Calculated properties

compound & space group & measured & theory & result \\
\hline
Li5V(PO4)2F2 & P21/c & - & r2SCAN+U & shear modulus of elasticity 46.7 GPa; modulus of elasticity 118 GPa; Poisson ratio 0.27; crystallographic density Dx 2.94 g/cm³; inverse volume compressibility 83.8 GPa; Ranganathan–Ostoja-Starzewski anisotropy index 0.32 \\
Ni4CoV3 & I4/mmm & - & DFT (r2SCAN) & saturation magnetisation μ_0M_s 0.29 T; spin polarization at EF 2 % \\
CrIn2TlCl6 & P2_1/c & - & r2SCAN+U+rVV10 & shortest Cr–Cl distance 2.36 Å; shortest In–Cl distance 2.96 Å; shortest Tl–Cl distance 3.11 Å \\
chalcopyrite CdGeAs2 & I-42d & electron mass = 0.02 m_e & r2SCAN+rVV10 & average electron effective mass 0.03 mₑ \\
Al2O3 & C2/c & - & DFT (r2SCAN) & n(Al 3p) per atom summed over filled states 0.7; Al 3p-band center vs. VBM (occupied states) -3.99 eV; n(O 2p) per atom summed over filled states 5.2; O 2p-band center vs. VBM (occupied states) -2.90 eV \\
SnBr4 & P21/c & - & r2SCAN+rVV10 & computed smallest direct gap including spin–orbit coupling (SOC) 2.76 eV \\
Y6InAs2Se3 & C2/m & - & r2SCAN+rVV10 & ε″ (interband, 0.5 eV) 25; ε″ (interband, 0.75 eV) 15; ε″ (interband, 1 eV) 14; ε″ (interband, 1.25 eV) 13; ε″ (interband, 1.5 eV) 9.9; ε″ (interband, 2 eV) 6.8 \\
Ti6InSb & Amm2 & - & DFT (r2SCAN) & total magnetic moment per atom 0.00 μ_B/atom \\
Fe8NbMg3 & R3m & - & DFT (r2SCAN) & plasma frequency ωp 3.27 eV; rms band velocity at the Fermi level 2.96 ×10⁵ m/s; resistivity–mean free path product (ρλ) 17.0 ×10⁻¹⁶ Ω m²; lowest plasma frequency ωp 3.21 eV; largest principal plasma frequency 3.30 eV; ρλ along the most favorable axis 16.5 ×10⁻¹⁶ Ω m² \\
Al2Ru3Mn & Cmmm & - & DFT (r2SCAN) & mean Mn Bader volume 9.8 Å³; mean Ru Bader volume 19.9 Å³; mean Al Bader volume 5.1 Å³ \\
Zn5Ca2Ge & Cmcm & - & DFT (r2SCAN) & optical reflectivity R at 450 nm 55 %; optical reflectivity R at 550 nm 58 %; optical reflectivity R at 633 nm 57 %; optical reflectivity R at 650 nm 58 % \\
BiPt7 & Fm-3m & - & DFT (r2SCAN) & DOS at EF with SOC 1.07 per eV per atom \\